Computed values

formula, space group, system, theory, result, experimental value
FeAu, P4/nmm, (001) slab, r2SCAN, WF 4.77 eV, -
LiAg2VO4, I-42m, (101) slab, r2SCAN, E_surf 0.60 J m⁻², -
Ba3Y2Zr2Si16N28, P3m1, -, r2SCAN, K_0 196 GPa, -
ZnSc5GaAl4O16, P2/m, -, r2SCAN, average volume per atom 10.6 Å3/atom, -
Pt4AgSn5, Cmcm, H interstitial defect (H_i), r2SCAN, single-atom hydrogen binding energy in the host -0.80 eV; ΔV_rel(H_i) 4.3 Å3; M_tot(host cell + one H atom) − M_tot(host cell) 0.00 Bohr magnetons, -
Li2MgPd2, R-3m, -, r2SCAN, enthalpy of formation -0.45 eV per atom, -
MgCdS2, P-4m2, -, HSE06, calculated minimum direct band gap 3.15 eV; calculated energy gap including spin-orbit interaction 3.12 eV; ρ 3.47 g/cm³; energy relative to competing phases 13 meV atom⁻¹, -
BaCaLaZnO4F, Fmmm, (101) slab, r2SCAN, ionization energy 4.78 eV, -
MgNi8Pt19Ag8, P-3m1, -, r2SCAN, K_0 190 GPa, -
TiO3H4F2, P-1, -, HSE06, calculated minimum direct band gap 4.65 eV, -
Y3AsS3, I4132, "neutral vacancy on the S sublattice (V_S), S-rich", r2SCAN, formation enthalpy 4.38 eV, -
fcc Hg, Fm-3m, -, r2SCAN, average volume per atom 27.5 Å3/atom, Hg (P21/c): volume = 45.13 Å³/atom (diffraction)
CuNiMn2S4, I-42m, -, HSE06, calculated E_g 0.52 eV, -
BaCr4S7, P21/c, -, HSE06, calculated E_g 1.56 eV, -
CsBaIr4As4, P4/mmm, -, r2SCAN, total magnetic moment per atom 0.00 Bohr magnetons per atom, -
Sc2Co3Si, P63/mmc, -, r2SCAN, ρ 5.90 g/cm³; energy relative to competing phases 14 meV atom⁻¹; cohesive energy per atom 4.98 eV per atom; DOS at the Fermi level 0.68 per eV per atom, -